Formula & Space group & System & Method & Remark & ω$_{max}$(Γ) [1/cm] & measured \\
\hline
Cu2InGaS4 & I-4 & -1.5% uniaxial strain along [110] & HSE & without LO-TO splitting & 348 & - \\
Al$_5$CoTaTi & P4/mmm & - & PET-OMat-S (machine-learned potential) & not the ground state; without LO-TO splitting & 361 & - \\
AlZnLiSc & F-43m & - & r²SCAN & without LO-TO splitting & 410 & - \\
PbGe8Si3 & P3m1 & +2.25% shear strain between [1-100] and [11-20] & r²SCAN & without LO-TO splitting & 390 & - \\
GaBrI$_2$ & Cm & - & BEEF-vdW & without LO-TO splitting & 284 & - \\
Zn$_2$MgSSe$_2$ & Cmc2$_1$ & - & r²SCAN & without LO-TO splitting & 341 & - \\
AlGa$_3$As$_3$Sb & R3m & +1.2% [0001]/[1-100] shear strain & PET-OMat-S+D3(BJ) (machine-learned potential) & without LO-TO splitting & 344 & - \\
rocksalt MnSe & - & - & MACE-MPA-0 (machine-learned potential) & not the ground state; without LO-TO splitting & 140 & - \\
CaC$_2$N$_2$Se$_2$ & C2/c & ε_[010] = +2.4%, uniaxial & r²SCAN & without LO-TO splitting & 2072 & - \\
Os$_2$SrO$_6$ & P-31m & +1% (0001) biaxial strain & DFT-LDA & without LO-TO splitting & 684 & - \\
Sn$_3$Si$_7$ & I-4m2 & -1% (001) biaxial strain & GGA-PBEsol & without LO-TO splitting & 468 & - \\
L12 Pt$_3$Ti & - & 4 GPa & PET-OMat-S (machine-learned potential) & without LO-TO splitting & 177 & - \\
B20 CoSi & - & ε_[110] = -1.2%, uniaxial & PET-OMat-S (machine-learned potential) & without LO-TO splitting & 434 & unstrained CoSi (P213): highest zone-centre phonon 420 cm⁻¹ (single crystal, infrared reflectivity) \\
InFeMn$_2$ & P4/mmm & - & BEEF-vdW & doubtful: it relaxed to a cell whose proportions differ from the given one's by over 8%; without LO-TO splitting & 244 & - \\
AgScSe$_2$ & P-42$_1$m & - & r²SCAN & without LO-TO splitting & 230 & - \\
CaC$_4$Se$_4$ & I4$_1$/amd & - & BEEF-vdW & without LO-TO splitting & 2088 & - \\
CaBaAs$_2$ & P-6m2 & - & GGA-PBEsol & without LO-TO splitting & 223 & - \\
Ru$_3$Cu$_3$NbTa$_2$Ti$_3$ & Cmm2 & - & r²SCAN & without LO-TO splitting & 292 & - \\
Cs3La3S3Te2Se & Cm & - & HISS & without LO-TO splitting & 215 & - \\
rock-salt BaO & Fm-3m & - & PET-OMat-S (machine-learned potential) & without LO-TO splitting & 95 & highest zone-centre phonon 146 cm⁻¹ (infrared TO mode) \\
LaPdSb & F-43m & - & GGA-PBEsol & without LO-TO splitting & 148 & - \\
TiGe$_2$O$_6$ & P-31m & constrained to the TiSn$_2$O$_6$ lattice & r²SCAN & without LO-TO splitting & 591 & - \\
ZnNiNa$_2$O$_4$ & P2/m & ε_[100] = -2.4%, uniaxial & PET-MAD-S 1.6 (machine-learned potential) & without LO-TO splitting & 570 & - \\
Sc$_2$MgN & P6$_3$/mmc & - & PET-OMat-S (machine-learned potential) & without LO-TO splitting & 464 & - \\